First-principles data

Ni$_{2}$ZnO$_{4}$ (space group I4$_{1}$/a, no. 88), at the lattice parameters of Cu$_{2}$ZnO$_{4}$ by HSEsol -> largest local magnetic moment (spin contribution) 0.882 Bohr magnetons
Cs$_{4}$NiGe$_{2}$O$_{7}$ (space group P-1, no. 2) by DFT-r2SCAN -> largest local magnetic moment (spin contribution) 1.620 Bohr magnetons
CrPtAs (space group P-62m, no. 189) by DFT (LDA) -> largest local magnetic moment (spin contribution) 3.362 Bohr magnetons
MnHfO$_{3}$ (space group R3c, no. 161) by DFT-r2SCAN (remark: not the ground state) -> largest local magnetic moment (spin contribution) 4.504 Bohr magnetons
NiO (space group R-3m, no. 166) by WC -> largest local magnetic moment (spin contribution) 1.325 Bohr magnetons; vs observed: ordered moment = 2 μB (rhombohedral, for Ni, neutron diffraction)
NiO$_{8}$Cl$_{2}$, isolated sheet, biaxially strained in plane by +1% by DFT-HSE06 -> largest local magnetic moment (spin contribution) 1.760 Bohr magnetons
LiSr2Mn3O6 (space group Fmmm) by DFT-r2SCAN -> largest local magnetic moment (spin contribution) 3.210 Bohr magnetons
AgMnAsS$_{3}$ (space group Cc, no. 9) by DFT-PBE (remark: not the ground state) -> largest local magnetic moment (spin contribution) 4.211 Bohr magnetons
trirutile Li$_{2}$CrF$_{6}$ (space group P4$_{2}$/mnm, no. 136) by PBE+U -> largest local magnetic moment (spin contribution) 2.020 Bohr magnetons
CuCrO$_{2}$ (space group C2/m, no. 12), under biaxial strain of +1% in the (001) plane by PBEsol+U -> largest local magnetic moment (spin contribution) 2.769 Bohr magnetons; vs observed: CuCrO2 (R-3m): ordered moment = 2.8 μB (for Cr, give or take 0.2, the largest moment of an elliptical helix, at 5 K, by neutron diffraction, on a single crystal)
Gd$_{2}$SiMoO$_{8}$ (space group I-4, no. 82) by DFT-r2SCAN -> largest local magnetic moment (spin contribution) 6.753 Bohr magnetons
AgMn2TlO4 (space group P63/mmc) by DFT-r2SCAN -> largest local magnetic moment (spin contribution) 3.790 Bohr magnetons